First-principles data

compound, space group, system, method, average volume per atom [Å³/atom], measured
tetragonal BaRu2Ge2, "I4/mmm, no. 139", without spin polarization, r²SCAN, 21.3, -
monoclinic PbHfF7, "Pm, no. 6", -, r²SCAN, 16.3, -
orthorhombic CuInF6, "Pnn2, no. 34", -, r²SCAN, 13.0, -
Ba2PdO4, I4/mmm, -, r²SCAN, 15.6, -
orthorhombic La4C2IBr4, "Immm, no. 71", -, r²SCAN+rVV10, 28.4, -
cubic NaBaF3, "Pm-3m, no. 221", -, r²SCAN, 14.8, -
cubic KB3H3, "Fm-3m, no. 225", -, r²SCAN, 12.1, volume = 12.33 Å³/atom (diffraction)
hexagonal Sm3Lu3MoTe2, "P-62m, no. 189", -, r²SCAN, 27.8, -
ZrTiNi6, P63/mmc, -, r²SCAN, 12.1, -
Tl2NbVO6, Imm2, -, r²SCAN, 14.4, -
Mn3TeO6, R-3, -, r²SCAN+U+rVV10, 12.1, "volume = 12.11 Å³/atom (293 K, diffraction)"
MgZrFeSn, F-43m, -, r²SCAN, 17.6, -